Within GGA-PBEsol, ZrPtGe (Pnma) is found to have a volume of 16.8 Å³ per atom. As measured, it has a volume of 16.91 Å³/atom (295 K, diffraction).

Within GGA-PBEsol, Y2Pt2In3 (C2/m) is found to have a volume of 21.6 Å³ per atom.

Within TM, Zr6IrBiSb (P-6) is found to have a volume of 21.8 Å³ per atom.

TiCu2F8 (P-3m1, trigonal) was studied in GGA-PBEsol (remark: doubtful), where its volume equals 11.7 Å³ per atom.